* TaPd2 (Cmcm): PBEsol average volume per atom 15.5 Å³/atom; vs measured: TaPd2 (Immm): volume = 15.36 Å³/atom (diffraction)